DFT-LDA predicts that iron orthotantalate [P2_1/c] (remark: not the ground state) has a net spin moment of 0.8 Bohr magnetons per atom. r2SCAN meta-GGA gives NbMoV2Se8 [Pmmm] (remark: doubtful) a net spin moment of 0.3 Bohr magnetons per atom. HSEsol predicts that WMoO6 [P4mm] (+1.6% uniaxial strain along [100], other dimensions held) has a calculated minimum direct band gap of 1.113 eV. DFT (PBEsol) predicts that double perovskite Ba2ScNbO6 [Fm-3m] has a theoretical density of 6.100 g/cm3, a mean NN distance of 2.188 Å, an a-axis length of 8.211 Å and an average of the 6 shortest interatomic distances from the Sc site of 2.110 Å. When it is measured, a = 8.234 Å (X-ray powder diffraction). SevenNet-l3i5 (machine-learned potential) gives HfTiTa2N4 [P2/m] a Hill shear modulus of 87.25 GPa, a polycrystalline Young's modulus (Hill) of 238.0 GPa, a Poisson's ratio (Voigt–Reuss–Hill average) of 0.364, a polycrystalline longitudinal sound velocity of 5.729 km s⁻¹, a vt (polycrystal) of 2.649 km s⁻¹ and an elastic-constant Debye temperature TD of 402.5 K. DFT (PBEsol) gives TaW [Pm-3m] an a-axis length of 3.209 Å, a theoretical density of 18.33 g/cm3 and a mean NN distance of 2.779 Å. DFT (PBE) gives TiMoN2 [P-6m2] (at 9 GPa) a min. optical phonon freq. at Γ (imag. as negative) of 245.7 1/cm. DFT (PBEsol) gives MgSn2O5 [Cmcm] (at 5 GPa) (remark: doubtful) a reciprocal of the direction-averaged inverse hole effective mass of 1.397 m_0.